Computed values

r2SCAN gives Cr3MoS6 (R-3) a maximum local moment m_max of 2.75 μ_B, a spontaneous magnetization of 0.00 T and an energy by which FM order is favored over the best competing order of -33 meV per magnetic atom.
PET-OMATPES, in a cluster expansion on structures that the potential relaxed and DFT didn't gives Ni3Cu (R-3m) (pair: Cu Ni) an anti-site defect concentration at T = 1000 K (MLIP-trained CE) of 75 % and a chemical ordering energy from a cluster expansion fitted to a machine-learning potential of 10 meV per atom.
r2SCAN+rVV10 gives Rb2Mn4AuAs3 (P4/mmm) a cell volume per atom of 24.5 Å3/atom.
r2SCAN+U+rVV10 gives Mn₃O(OH)₅ (P1) a formation energy of -1.50 eV atom⁻¹.
r2SCAN predicts that GdPtCu₃Be (R3m) has a magnetization M of 0.00 Bohr magnetons per atom.
r2SCAN gives Li₂Mn₃CuP₃ (P4/nmm) a cell volume per atom of 15.7 Å3/atom.
PBEsol+DMFT at 600 K with a fixed double counting, paramagnetic gives Co₄InSe₄ (Cmmm) (double counting: fixed, kelvin: 600) a DMFT gap in the paramagnetic phase of 0.0 eV, a m*/m_band (DMFT) of 2.2, a Sommerfeld coefficient γ per formula unit from DMFT of 87.4 mJ/(mol K²), a maximum persistent local magnetic moment along one axis in the paramagnetic state (DMFT) of 1.0 μ_B and a largest unscreened (instantaneous) local moment along one axis within DMFT of 1.71 μ_B.
PBE gives K₃Cu₈Se₆ (C2/m) a formation energy of -0.46 eV atom⁻¹.
r2SCAN+rVV10 predicts that Rb₂Cr₃Te₄ (Ibam) has a maximum local moment m_max of 3.72 μ_B, a spontaneous magnetization of 0.48 T, an absolute spin polarisation at the Fermi level of 100 % and an energy by which FM order is favored over the best competing order of 27 meV per magnetic atom.
HSE06 gives M-Nb2O5 (I4/mmm) a calculated lowest direct bandgap of 3.26 eV. As measured, Nb2O5 (orthorhombic, Pbam) has a band gap of 3.5 eV.
r2SCAN gives AcCuSn (I4₁md) a magnetization M of 0.00 Bohr magnetons per atom.
r2SCAN predicts that SrHgAsF (P4/nmm) has a cell volume per atom of 21.2 Å3/atom.
r2SCAN predicts that TiGa (Cmcm) has a calculated density of 5.98 g/cm3, an E_compound − E_competing phases of 49 meV per atom, a cohesive energy per atom of 4.24 eV atom⁻¹ and a DOS at the Fermi level of 0.74 per eV per atom.
r2SCAN predicts that V₂O₅ (Cc) has a calculated lowest direct bandgap of 2.00 eV. Measurements on V2O5 (Pmmn) find a smallest direct gap of 2.3 eV (powder, diffuse reflectance).
r2SCAN predicts that Pm2MgO4 (Pbam) has a calculated density of 6.69 g/cm3 and an E_compound − E_competing phases of 144 meV per atom.
r2SCAN predicts that SrEuFe₄P₄ (P4/mmm) has a modulus of rigidity (G) of 46 GPa and a Young's modulus (Y) of 110 GPa.
r2SCAN predicts that CsVCl3 (P63/mmc) has a calculated density of 3.48 g/cm3, an E_compound − E_competing phases of -68 meV per atom and a cohesive energy per atom of 3.88 eV atom⁻¹.
r2SCAN gives TcClF₃ (P-4c2) a maximum altermagnetic spin splitting of 0.24 eV, a mean altermagnetic spin-splitting energy ⟨ΔE⟩ of 0.038 eV and an energy gain of the most stable altermagnetic configuration over the lowest non-altermagnetic one of 0.7 meV per magnetic atom.
r2SCAN gives Na4UO5 (I4/m) a magnetization M of 0.00 Bohr magnetons per atom.
r2SCAN+U predicts that Cs2NaVF6 (R-3m) has a cell volume per atom of 17.2 Å3/atom.
GW (G0W0@r2SCAN) gives rock-salt NaCl (Fm-3m) (start: r²SCAN) a calculated energy gap of 8.71 eV. Measurements on it find a band gap of 8.6 eV (298 K).
G0W0@r2SCAN predicts that ordered Ba₂.₅Ca₀.₅SiO₅ (C2) has a minimum direct G0W0 band gap (r2SCAN starting point) of 5.78 eV and a lowest direct bandgap relative to the fundamental bandgap (one-shot GW from r2SCAN) of 0.01 eV.
r2SCAN+rVV10 predicts that BePdF₆ (P4/n) has a magnetization M of 0.00 Bohr magnetons per atom.
r2SCAN gives Mn3SiN4 (P21) a cell volume per atom of 10.5 Å3/atom.
r2SCAN+U gives Sm2MnFeO6 (P21/c) (remark: 4f moments left out) a magnetization M of 0.00 Bohr magnetons per atom.
PBEsol+DMFT at 600 K predicts that Mn₂O₃ (Ia-3) (double counting: following, kelvin: 600) has a magnetic-ion contribution to the states at the poorer edge of that gap of 68 %.
r2SCAN predicts that Rb₂C₂O₄ (Cmmm) has a calculated density of 3.29 g/cm3 and a cohesive energy per atom of 5.17 eV atom⁻¹.
r2SCAN gives Fe₃CoP₂ (Amm2) a cell volume per atom of 10.9 Å3/atom.
PBE predicts that BiNiO(AsO₄) (P-1) has a magnetization M of 0.00 Bohr magnetons per atom.
r2SCAN+D4 gives As₃POS₅ (P2₁/m) a magnetization M of 0.00 Bohr magnetons per atom.
r2SCAN predicts that ZnMnO₂ (R-3m) has a maximum local moment m_max of 4.18 μ_B, a spontaneous magnetization of 0.00 T and an energy by which FM order is favored over the best competing order of -55 meV per magnetic atom.
r2SCAN+rVV10 predicts that La₂Eu₂C₂Cl₅ (Immm) (remark: the magnetic order is undecided) has a maximum local moment m_max of 6.62 μ_B, a spontaneous magnetization of 0.58 T, an absolute spin polarisation at the Fermi level of 56 % and an energy by which FM order is favored over the best competing order of 1 meV per magnetic atom.